Computed values

Q: What does r²SCAN give for Ti3Mn5Al (Ama2)?
A: The cell volume per atom is 14.7 Å³ per atom.

Q: What does r²SCAN+rVV10 give for Bi$_2$O$_5$ (No. 15) (spin polarisation off)?
A: The cell volume per atom is 13.3 Å³ per atom.

Q: What does r²SCAN give for FeSc (No. 166)?
A: The cell volume per atom is 17.0 Å³ per atom.

Q: What does r²SCAN give for Mo$_2$MgCuN$_3$ (No. 1)?
A: The cell volume per atom is 10.3 Å³ per atom.

Task: estimate the r²SCAN result for antiperovskite PtMn$_3$N.
Answer: cell volume per atom 12.7 Å³ per atom
Experiment gives it a volume of 12.53 Å³/atom (diffraction).

Task: estimate the r²SCAN result for Rb$_3$LiB$_4$F$_{16}$ (No. 6).
Answer: cell volume per atom 14.8 Å³ per atom

Q: What does r²SCAN give for Gd$_3$O$_4$ (No. 12)?
A: The cell volume per atom is 15.6 Å³ per atom.

Q: What does r²SCAN+U give for RuCoO$_3$ (No. 2)?
A: The cell volume per atom is 10.4 Å³ per atom.

Q: What does r²SCAN give for Cd$_3$PrO$_5$ (No. 166)?
A: The cell volume per atom is 15.6 Å³ per atom.

Q: What does r²SCAN give for Cu$_3$Nb$_4$ (No. 191)?
A: The cell volume per atom is 15.2 Å³ per atom.

Q: What does r²SCAN give for ScWGe2 (Pbam)?
A: The cell volume per atom is 17.3 Å³ per atom.

Q: What does r²SCAN give for La2ZrO5 (R-3m)?
A: The cell volume per atom is 13.9 Å³ per atom.

Q: What does PBEsol give for Ni2Pd7Te (C2/m)?
A: The cell volume per atom is 14.5 Å³ per atom.

Q: What does r²SCAN give for LaLi$_6$As$_3$ (No. 160)?
A: The cell volume per atom is 18.9 Å³ per atom.

Task: estimate the r²SCAN+U result for NiMgBO$_4$ (No. 62).
Answer: cell volume per atom 8.9 Å³ per atom

Q: What does r²SCAN give for Sn$_2$NiCo$_3$ (No. 147)?
A: The cell volume per atom is 15.4 Å³ per atom.